r2SCAN meta-GGA gives Cs2PbBr3I [I4mm] an average volume per atom of 46.9 Å³ per atom.
Stillinger-Weber (force field) gives Cd₂Hg₂SSe₃ [P3m1] an average volume per atom of 27.1 Å³ per atom.
AM05 gives NiAs-type MgTe [P63/mmc] (+1.5% biaxial strain in the (11-20) plane) an average volume per atom of 26.4 Å³ per atom. Measurements on unstrained MgTe (P63mc) find a volume of 32.42 Å³/atom (diffraction).
DFT-LDA predicts that AgCd₂InS₄ [I4̄2m] (-3% equibiaxial strain in (001)) has an average volume per atom of 23.4 Å³ per atom.
r2SCAN+rVV10 gives NaAl₂S₃I [Cm] (-2.25% equibiaxial strain in (001)) an average volume per atom of 25.2 Å³ per atom.
r2SCAN meta-GGA predicts that Au3Al2 [I4/mmm] has an average volume per atom of 16.5 Å³ per atom.
GGA-PBEsol gives Cd₅S₄Te [I4̄m2] an average volume per atom of 26.4 Å³ per atom.
r2SCAN meta-GGA gives Ti₃WN₂ [Imm2] an average volume per atom of 12.4 Å³ per atom.
r2SCAN+rVV10+SOC gives Cu₃Cd [Pm3̄m] an average volume per atom of 13.3 Å³ per atom.
GGA-PBEsol predicts that GaAl₃N₄ [R3̄m] ([11̄00] axis strained uniaxially by +1.5%) has an average volume per atom of 8.6 Å³ per atom.
PET-OMAD-S (machine-learned potential) predicts that HfIrRh₂ [P4/mmm] has an average volume per atom of 14.9 Å³ per atom.
vdW-DF-cx predicts that InAl₂N₃ [I4̄m2] has an average volume per atom of 12.1 Å³ per atom.
HSE06 hybrid DFT predicts that Mg8SeTe7 [P3m1] has an average volume per atom of 32.8 Å³ per atom.
MACE-MPA-0 (machine-learned potential) predicts that Na₂Li₂ZrO₄ [C2/m] has an average volume per atom of 12.6 Å³ per atom.
GGA-PBEsol gives IrGe2 [Pnnm] an average volume per atom of 16.9 Å³ per atom.
MS0 predicts that WMo3N4 [P3m1] has an average volume per atom of 11.7 Å³ per atom.
r2SCAN+D3(BJ) predicts that CsLiGeF₆ [P312] has an average volume per atom of 16.6 Å³ per atom.
SevenNet-l3i5 (machine-learned potential) predicts that Ta₂Si₃C₅ [P3m1] has an average volume per atom of 11.9 Å³ per atom.
GGA-PBEsol predicts that AuGeP [R3m] has an average volume per atom of 21.3 Å³ per atom.
GGA-PBEsol gives In₂GaAl₃Sb₆ [C222] an average volume per atom of 30.7 Å³ per atom.
EAM (force field) gives L12 Fe₃Pt an average volume per atom of 11.9 Å³ per atom. As measured, Fe3Pt (Pm-3m) has a volume of 14.49 Å³/atom (diffraction).
GGA-PBEsol gives CoAuBi₃ [P2₁/m] an average volume per atom of 23.8 Å³ per atom.
DFT-LDA gives HfW₂N₂ [Immm] an average volume per atom of 11.6 Å³ per atom.
PET-OMat-S (machine-learned potential) predicts that Cs₅AgO₂Te [P4/mmm] has an average volume per atom of 40.8 Å³ per atom.